{"formula": "lanthanum vanadium sulfide LaVS4", "sg": "P2/m", "xc": "LDA", "mean density of states in a window of roughly ±0.2 eV centred on EF [states/eV per atom]": 0.743, "spin polarisation of the electronic states near the Fermi level [%]": 86.62, "largest atomic spin magnetic moment [μB]": 1.905}
{"formula": "zirconium titanium vanadium oxide ZrTiV2O8", "sg": "C222", "case": "-1.5% uniaxial strain along [100]", "xc": "PBEsol", "total magnetic moment per atom [μB/atom]": 0.2}
{"formula": "VLaO2S", "sg": "P4/mmm", "xc": "WC", "remark": "not the ground state", "total magnetic moment per atom [μB/atom]": 0.3}
{"formula": "manganese selenide MnSe", "sg": "P63mc", "experimental value": "MnSe (cubic, Fm-3m): Debye temperature 360 K", "xc": "PET-OMat-S (machine-learned potential)", "remark": "not the ground state", "elastic stiffness c44 [GPa]": 15.38, "νH": 0.341, "isotropic aggregate VP [km/s]": 4.032, "transverse acoustic velocity vT in polycrystalline form [km/s]": 1.978, "Debye temperature derived from elastic moduli [K]": 222.8}
{"formula": "gold copper aluminum oxide AuCuAl2O4", "sg": "P-6m2", "case": "at 9 GPa", "xc": "LDA", "V/N [Å^3/atom]": 10}
{"formula": "InAlSb2", "sg": "P3m1", "xc": "MACE-MPA-0 (machine-learned potential)", "Voigt–Reuss–Hill shear modulus [GPa]": 20.21, "Hill-averaged Young's modulus [GPa]": 52.57, "elastic stiffness c11 [GPa]": 70.78, "elastic stiffness c12 [GPa]": 34.23, "elastic stiffness c13 [GPa]": 24.87, "elastic stiffness c33 [GPa]": 86.69}
{"formula": "Al4P2AsSb", "sg": "Pmm2", "xc": "PBEsol", "V/N [Å^3/atom]": 23}
{"formula": "MgBaPCl", "sg": "P4/nmm", "xc": "PBEsol", "formation energy per atom [eV atom⁻¹]": -1.3}
{"formula": "lead copper oxide PbCuO2", "sg": "P4/nmm", "case": "-1.6% biaxial strain in the (001) plane", "xc": "rev-vdW-DF2", "relative change in the (001) interplanar spacing [%]": 1.635}
{"formula": "zirconium titanium indium carbide Zr3Ti3In2C2", "sg": "P-4m2", "case": "+2.25% biaxial strain in the (001) plane", "xc": "PBEsol", "mean density of states in a window of roughly ±0.2 eV centred on EF [states/eV per atom]": 0.708, "strain-induced change in total energy [meV per atom]": 16.33, "avg. in-plane stress (+ = tension) [GPa]": 6.622}
{"formula": "intermetallic CoTiAl", "sg": "I4mm", "xc": "PBEsol", "crystal density [g/cm^3]": 5.588, "mean nearest-neighbor separation [Å]": 2.483, "cell length a [Å]": 2.816, "c-axis lattice parameter [Å]": 10.03, "mean distance d_avg of the 14 nearest atoms from the Ti site [Å]": 2.795}
{"formula": "Zn2Cd2S3Se", "sg": "P3m1", "xc": "TASK", "me* [m_e]": 0.22}
{"formula": "clausthalite (PbSe)", "case": "-1.6% uniaxial strain along [110]", "xc": "LDA", "lowest zone-center optical phonon frequency (negative if imaginary) [cm⁻¹]": 39.25}
{"formula": "LiPF6", "sg": "R-3", "xc": "PBE", "me* [m_e]": 0.84}
{"formula": "TiMoRu2", "sg": "P4/mmm", "xc": "PBEsol", "formation energy per atom [eV atom⁻¹]": -0.3}
{"formula": "niobium arsenide NbAs", "sg": "I41md", "experimental value": "volume 17.39 Å³/atom (diffraction)", "xc": "PBE", "V/N [Å^3/atom]": 18}
{"formula": "intermetallic LaCoAl4", "sg": "Pmma", "experimental value": "volume 18.40 Å³/atom (diffraction)", "xc": "PBE", "V/N [Å^3/atom]": 18}
{"formula": "tantalum vanadium niobium oxide TaVNb2O10", "sg": "Cm", "xc": "PET-OMAD-S (machine-learned potential)", "V/N [Å^3/atom]": 13}
{"formula": "LaY2ScO6", "sg": "R3", "case": "+2% uniaxial strain along [11-20]", "xc": "PBE", "V/N [Å^3/atom]": 15}
{"formula": "vanadium oxide VO2", "sg": "P42/mnm", "case": "on the lattice of SnO2", "xc": "LAK", "total magnetic moment per atom [μB/atom]": 0.3}
{"formula": "Pb2CaMoO6", "sg": "Fm-3m", "xc": "PET-MAD-S 1.6 (machine-learned potential)", "lowest zone-center optical phonon frequency (negative if imaginary) [cm⁻¹]": -200.4}
{"formula": "titanium niobium iodide TiNbI8", "sg": "C2", "xc": "MACE-MPA-0+D3(BJ) (machine-learned potential)", "Voigt–Reuss–Hill shear modulus [GPa]": 8.08, "Hill-averaged Young's modulus [GPa]": 20.03, "νH": 0.239}
{"formula": "Ge7Sn", "sg": "P3m1", "case": "+2% biaxial strain in the (0001) plane", "xc": "PET-OMAD-S (machine-learned potential)", "strain-induced change in total energy [meV per atom]": 7.507, "avg. in-plane stress (+ = tension) [GPa]": 2.373}
{"formula": "gallium phosphide GaP", "experimental value": "highest zone-centre phonon 367 cm⁻¹ (zinc blende, Raman spectroscopy)", "xc": "r²SCAN", "remark": "without LO-TO splitting", "highest phonon wavenumber at q = 0 (without LO–TO splitting) [cm⁻¹]": 368}